First-principles data

| Formula | Symmetry | System | Functional | Remark | Electron affinity [eV] | experiment |
|---|---|---|---|---|---|---|
| GaInSSe | R3m | two-dimensional structure, 4 layers | rev-vdW-DF2 | doubtful | 6.0 | - |
| RbCsClI | R3m | (11-20) face, 10.2 Å film | hybrid DFT (HSE06) | - | 1.4 | - |
| BiSbSe₃ | - | two-dimensional structure | HSEsol | doubtful | 5.0 | - |
| Sn3GeSe4 | Cm | sheet, 1 layer | r²SCAN+rVV10 | doubtful | 3.7 | - |
| PbSnSeTe | R3m | (11-20) surface, 8.8 Å film | DFT (LDA) | - | 4.1 | - |
| lithium thiogallate (LiGaS₂) | Pna2₁ | (100) face, 16.4 Å film | PBE0@PBE | - | 2.8 | - |
| TiMnI₆ | R3 | two-dimensional structure, 1 layer | rev-vdW-DF2 | - | 5.3 | - |
| HfSnO4 | Cmmm | (010) surface, 10.2 Å film | DFT-PBEsol | - | 5.7 | - |
| SnSeS | Imma | (110) face, 8.1 Å film | DFT-PBE | - | 5.2 | - |
| Bi₄S₃Se₃ | Pm | two-dimensional structure, 2 layers | rVV10 | doubtful | 4.5 | - |
| hafnium titanate (HfTiO₄) | Pc | (010) face, 10.5 Å film | hybrid DFT (HSE06) | - | 4.1 | - |
| GeS | R3m | (11-20) surface, 16.9 Å film | BLYP | - | 3.7 | GeS (Pnma): electron affinity = 4.11 eV (photoemission ionisation energy minus band gap) |
| Mn₃Cd₂Te₅ | R3m | (11-20) face, 4.5 Å film | DFT-PBE | not the ground state | 4.1 | - |
| NiCs₂O₂ | I4/mmm | (110) face, 9.2 Å film | PBE+U | - | 1.2 | - |
| BiTlSeTe | R3m | (11-20) face, 8.7 Å film | DFT-PBEsol | - | 3.8 | - |
| Ga₂Al₄Se₃S₃ | - | two-dimensional structure | DFT (r2SCAN) | - | 3.8 | - |
| CdTeMoO₆ | P-42₁m | two-dimensional structure, 1 layer | DFT-PBE | - | 4.6 | - |
| HgZnSSe | P3m1 | (11-20) surface, 6.0 Å film | HSEsol | - | 3.9 | - |
| α-cristobalite silica | - | (001) face, 8.8 Å film | hybrid DFT (HSE06) | - | 3.9 | SiO2 (amorphous): electron affinity = 0.9 eV (300 K, approximate) |
| In3PAsSb | Imm2 | (010) surface, 6.5 Å film | PW91 | - | 4.6 | - |
| AlGaAsSb | R3m | (11-20) face, 4.2 Å film | DFT-PBE | - | 3.7 | - |
| Ga₄In₂SeS₅ | Cm | two-dimensional structure, 2 layers | PBE+D3(BJ) | doubtful | 4.3 | - |
| Bi2Sb2Se3Te3 | Cm | (010) surface, 8.4 Å film | DFT-PBE | - | 4.0 | - |
| ZnMg₄O₅ | Immm | (010) face, 8.4 Å film | DFT-PBEsol | - | 2.2 | - |
| CdPbSSe | R3m | (11-20) surface, 4.1 Å film | DFT-PBEsol | - | 3.4 | - |
| rock-salt strontium oxide | Fm-3m | (110) face, 9.0 Å film | HSE06@PBE | - | 1.3 | SrO (Fm-3m): electron affinity = 1 eV |
| Zn₂AsI | P3m1 | (11-20) face, 6.2 Å film | HSE06@PBE | - | 3.3 | - |
| AgNaO | F-43m | (110) face, 6.0 Å film | HSEsol | - | 3.2 | - |
| rutile HfO2 | P42/mnm | (100) surface, 12.1 Å film | DFT-PBEsol | - | 3.8 | HfO2 (phase not stated): electron affinity = 2.7 eV |
| zinc-blende indium phosphide | F-43m | (110) face, 10.5 Å film | DFT-PBEsol | - | 4.3 | electron affinity = 4.4 eV ((110) face, derived from the photoelectric threshold) |
| lead sulfide (PbS) | P6₃mc | (10-10) face, 10.7 Å film | PW91 | - | 4.2 | PbS (Fm-3m): electron affinity = 4.6 eV (300 K) |
| AlBN₂ | - | slab model of the (11-20) surface, about 8 Å thick ({110} on the underlying cubic axes) | DFT-PBE | - | 2.6 | - |